Calculated properties

Compound, Space group, Case, Functional, Remark, Result, measured
MoPt2-type VPt2, -, -, DFT (PBE), -, ΔHf -0.56 eV atom⁻¹, formation enthalpy -0.3856 eV/atom (direct synthesis calorimetry at 1473 K)
antifluorite Na2Se, Fm-3m, -, rev-vdW-DF2, -, calculated electronic band gap 1.98 eV, -
CdI2-type FeI2, -, -, r2SCAN+rVV10, -, lattice constant a 4.034 Å; cell length c 6.744 Å, a = 4.03 Å
ZnSeO3, No. 61, -, B3LYP, -, V/N 14.8 Å3/atom, volume 13.40 Å³/atom (diffraction)
hexagonal Laves phase GdRu2, -, -, PBE0, -, ΔHf -0.28 eV atom⁻¹, "formation enthalpy -65.1 kJ/mol, or -0.2249 eV/atom (powder, direct synthesis calorimetry)"
ErPdBi, No. 216, -, revTPSS, -, rigidity modulus μ of the isotropic aggregate 42.7 GPa; effective isotropic Young modulus Y 111 GPa; orientation-averaged Poisson's ratio 0.297; elastic tensor component C11 145 GPa; elastic tensor component C12 64.2 GPa; elastic tensor component C13 64.2 GPa, "Young's modulus 110 GPa (half-Heusler, polycrystal, PEM)"
Sm2Ti2O5S2, No. 139, -, HSEsol, -, lattice constant a 3.779 Å; cell length c 22.818 Å, "a = 3.819, c = 22.964 Å (diffraction)"
Na2Ga2GeS6, No. 43, at the r2SCAN geometry, r2SCANh, -, calculated Eg^dir 3.89 eV, band gap 3.29 eV (orthorhombic)
wurtzite GaN, P63mc, -, r2SCAN+D3, -, ΔHf -0.70 eV atom⁻¹, formation enthalpy -37.7 kcal/mol (N2 equilibrium pressure)
KAg2SbS4, I-42m, -, B3LYP, -, calculated electronic band gap 2.06 eV, -
Rb5Li6B11O22, No. 5, at the r2SCAN geometry, LC-ωPBE, -, calculated electronic band gap 11.65 eV, -
AlSb, -, geometry: r2SCAN-rVV10, mTASK, -, calculated Eg^dir 3.35 eV, smallest direct gap 2.3 eV (300 K)
CdP4, P21/c, -, r2SCAN-L, -, ΔHf -0.13 eV atom⁻¹, -
CrP4, No. 15, -, LAK, -, V/N 16.6 Å3/atom, -
Co2FeGa, Fm-3m, -, r2SCAN meta-GGA, -, V/N 11.4 Å3/atom, volume 11.80 Å³/atom (diffraction)
Ru2VGe, No. 225, -, revTPSS, -, spin contribution to the V magnetic moment 0.94 μB, -
BaHo2ZnO5, No. 62, -, HSE06+D3, -, high-frequency dielectric constant 3.99, -
cubic BaTiO3, No. 221, -, DFT (PBE), -, elastic tensor component C33 282 GPa; elastic tensor component C44 119 GPa; elastic tensor component C66 119 GPa, "C44 108 GPa (cubic, single crystal, paraelectric phase)"
Cu2CoSnS4, I-42m, -, r2SCAN+rVV10, the highest of several in any direction; with PBEsol+U's ε∞, ωLO(q → 0) 351 cm-1, -
CeNiC2, No. 38, -, HSE06+D3, -, ΔHf -0.36 eV atom⁻¹, -
ZnCr2Se4, Fd-3m, -, PBE+U, -, V/N 21.7 Å3/atom, -
YAu3, No. 59, -, r2SCAN+D3, -, ΔHf -0.76 eV atom⁻¹, -
beta-Ge3N4, P63/m, -, DFT-LDA, -, lattice constant a 7.992 Å; cell length c 3.059 Å, "a = 8.038, c = 3.074 Å (powder)"
rutile FeF2, No. 136, -, MS2, -, ΔHf -2.04 eV atom⁻¹, formation enthalpy -711.3 kJ/mol (298 K)